## RbV3F10 in Pmma
PBE+U results
atomic volume: 14 A^3/atom

## HgZnGaBi2 in P2/m
DFT-PBE results
atomic volume: 29 A^3/atom

## B20 RuSi, +3% axial strain in the [111] direction
PET-OMat-S (machine-learned potential) results
atomic volume: 13 A^3/atom

## face-centered cubic Nb
DFT-PBEsol results
atomic volume: 18 A^3/atom
observed: Nb (Im-3m): volume 18.56 Å³/atom (diffraction)

## tetragonal W₇Ru in P-4m2
DFT-PBEsol results
atomic volume: 16 A^3/atom

## Tl3BiF6 in Fm-3m, at 1 GPa
DFT-PBE results
atomic volume: 23 A^3/atom

## AuNiPdIn in P3m1
DFT-PBEsol results
atomic volume: 16 A^3/atom

## tetragonal TaSi₅Ge₆ in P-4m2
PET-OMat-S (machine-learned potential) results
atomic volume: 23 A^3/atom

## hcp Cu, -2.4% (11-20) biaxial strain
DFT-PBE results
atomic volume: 12 A^3/atom
observed: unstrained Cu (Fm-3m): volume 11.83 Å³/atom (diffraction)

## w-BN in P63mc, at 4 GPa
DFT (LDA) results
atomic volume: 6 A^3/atom
observed: BN (F-43m) at ambient pressure: volume 5.91 Å³/atom (diffraction)

## Pb2SnHfO6 in P4/mmm
DFT-PBE results
atomic volume: 14 A^3/atom

## rhombohedral ordered PbGe₀.₅Si₀.₅ in R3m
DFT (LDA) results
atomic volume: 27 A^3/atom

## monoclinic Hg₁₁Ga₄P₄Cl₁₆ in C2/m, -2% axial strain in the [001] direction
DFT (LDA) results
atomic volume: 27 A^3/atom
observed: unstrained Hg11Ga4P4Cl16 (C2/m): volume 29.07 Å³/atom (293 K, diffraction)

## Co3Pd3In2Bi2 in Pmm2, +2% biaxial strain in the (010) plane
DFT-PBEsol results
atomic volume: 18 A^3/atom

## orthorhombic PbTiO₂S in Pmm2
SevenNet-0 (machine-learned potential) results
remark: doubtful: it relaxed to a cell whose proportions differ from the given one's by over 8%
atomic volume: 17 A^3/atom

## tetragonal CaNi₂Ge₂ in I4/mmm
PET-MAD-S 1.6 (machine-learned potential) results
atomic volume: 16 A^3/atom